Computed values

- Nb4CN3 (Cmmm, no. 65), shear strain of +1.5% between the [001] and [100] directions: vdW-DF density of states within about 0.2 eV of the Fermi level 0.432 states/eV per atom, energy relative to the unstrained cell 1.518 meV/atom, shear stress 2.843 GPa
- Co3LaB (Pm-3m, no. 221): MACE-MPA-0 (machine-learned potential) longitudinal speed of sound in a polycrystal 4.963 km/s, transverse speed of sound in a polycrystal 2.269 km/s, elastic Debye temperature 321.2 K
- Co2PdNi2 (R-3m, no. 166): DFT (PBEsol) theoretical band gap 0.0 eV
- WMo2TaTe8 (Pm, no. 6): PBE+D3(BJ) density of states within about 0.4 eV of the Fermi level 0.336 states/eV per atom
- In4Al2P5Sb (Cm, no. 8): optB88-vdW (remark: doubtful: it includes the strain energy of another functional's geometry) energy of formation -0.3 eV/atom
- Ga2AlP3 (Cm): MS2 (remark: doubtful: it includes the strain energy of another functional's geometry) energy of formation -0.5 eV/atom
- LuAgPF (R3m, no. 160), external pressure of 8 GPa: PBEsol+D3(BJ) theoretical smallest direct gap 0.688 eV
- La2Au4AgIn (R-3m, no. 166): MACE-MPA-0 (machine-learned potential) (remark: doubtful: it relaxed to a cell whose proportions differ from the given one's by over 8%) elastic constant C44 4.41 GPa
- magnesium germanium nitride (MgGeN2) (P3m1, no. 156): hybrid DFT (HSE06) theoretical smallest direct gap 1.435 eV; vs measured: MgGeN2 (Pna21): band gap 4.28 eV (film, optical transmittance)
- AlW7 (P2/m, no. 10): optB88-vdW density of states within about 0.2 eV of the Fermi level 0.496 states/eV per atom
- MgZn2O3 (Cm, no. 8), (100) in-plane biaxial strain of -1.2%: TPSS theoretical band gap 1.6 eV; vs measured: MgZn2O3 (alloy, P63mc): band gap 3.99 eV (film, optical transmission)
- GaAl3B2P6 (Cm, no. 8): PET-MAD-S 1.6 (machine-learned potential) bulk modulus 98 GPa
- cubic boron nitride: r2SCAN+rVV10 bulk modulus 394 GPa; vs measured: bulk modulus 401 GPa (cubic, polycrystal, 298 K)
- wurtzite gallium(III) arsenide, (10-10) in-plane biaxial strain of -2%: DFT (PBEsol) volume 22 Å³/atom; vs measured: unstrained GaAs (F-43m): volume 22.59 Å³/atom (diffraction)
- TaNb3N4 (C2), +1.5% shear strain between [100] and [001]: rVV10 (remark: doubtful: the k-points may have missed a band edge, or a crossing of bands) hole mass (harmonic mean over directions) 0.831 m_e
- ordered Zr0.5Hf0.5Se2 (P-4m2, no. 115): DFT (PBE) volume 24 Å³/atom